First-principles data

Cd2CuF8Na (Cmmm)
functional: HSE06
calculated energy gap: 3.26 eV

C12H19NO4 (P2_1)
functional: r2SCAN+rVV10
calculated energy gap: 4.60 eV

PaRb3S8 (I-42m)
functional: r2SCAN+rVV10
calculated energy gap: 1.79 eV

C10H9BrRu (P2_1/m)
functional: r2SCAN+rVV10
calculated energy gap: 3.87 eV

Li2PbPuS4 (P2/m)
functional: HSE06
calculated energy gap: 0.68 eV

FrLiS (P4/nmm)
functional: HSE06
calculated energy gap: 3.24 eV

NH4F (P63mc)
functional: HSE06
calculated energy gap: 7.84 eV

ordered Hf0.5Ti0.5Rh2Zn (P4/mmm)
functional: r²SCAN
calculated energy gap: 0.00 eV

AsCl5Sr4 (C2/m)
functional: HSE06
calculated energy gap: 2.89 eV

Ag5S4Sb (Immm)
functional: HSE06
calculated energy gap: 0.44 eV
measured: Ag5S4Sb (stephanite, Cmc21): band gap = 1.62 eV (powder, diffuse reflectance spectroscopy)

Ba3Au4Sn4 (Immm)
functional: r²SCAN
calculated energy gap: 0.00 eV

CMo3Zn3 (Fd-3m)
functional: r²SCAN
calculated energy gap: 0.00 eV

Np2AsON (P3m1)
functional: HSE06
calculated energy gap: 1.03 eV

MgO6Rh2Sn (R3)
functional: HSE06
calculated energy gap: 3.05 eV

BaMo4O16Y2 (C2/c)
functional: HSE06
calculated energy gap: 4.75 eV

As2Ba4Bi (I-42d)
functional: HSE06
calculated energy gap: 0.00 eV